Computed values

compound; symmetry; system; experiment; method; remark; result
orthorhombic SrBa2S3; Immm; (1 0 0) surface plane, t_film = 11.0 Å; -; vdW-DF3-opt2; doubtful: it includes the strain energy of another functional's geometry; E_surf 0.88 J m⁻²
rhombohedral TlGdS2; R-3m; P replacing S, with 25% phosphorus; -; PBEsol; doubtful; "total magnetization of the cell 13.91 Bohr magnetons; largest atomic spin magnetic moment 6.919 Bohr magnetons"
tetragonal PbSe2; I4/mcm; -; a = 6.427, c = 7.703 Å (powder X-ray diffraction); PBEsol; -; "cell length a 6.373 Å; length of lattice vector c 7.738 Å"
monoclinic Ti3Zr5N8; P2/m; -; -; LDA; -; density of electronic states g(E) within roughly 0.4 eV on either side of the Fermi level 0.377 states/eV per atom
trigonal SnFe5; P-3m1; neutral Sn on the Fe site (next to 12 Fe and 2 Sn), 36-atom host supercell; -; HSE06; -; "density of electronic states g(E) within roughly 0.4 eV on either side of the Fermi level 0.302 states/eV per atom; electron spin polarization in an energy window around EF -16.17 %; total magnetization of the cell 79.95 Bohr magnetons; largest atomic spin magnetic moment 3.028 Bohr magnetons"
tetragonal ZnCd4SeTe4; I-4m2; (1 0 0) surface plane, t_film = 4.5 Å; -; r2SCAN; -; E_surf 0.24 J m⁻²
trigonal TiBaAs2O8; P-3; neutral vacancy on the As sublattice, 36-atom cell, μi = μi(pure element); -; r²SCAN+D3(BJ); -; E_form 7.91 eV
monoclinic wolframite-type WCuO4; -; (0 0 1) surface plane, t_film = 10.0 Å; -; PBEsol; not the ground state; largest atomic spin magnetic moment 0.572 Bohr magnetons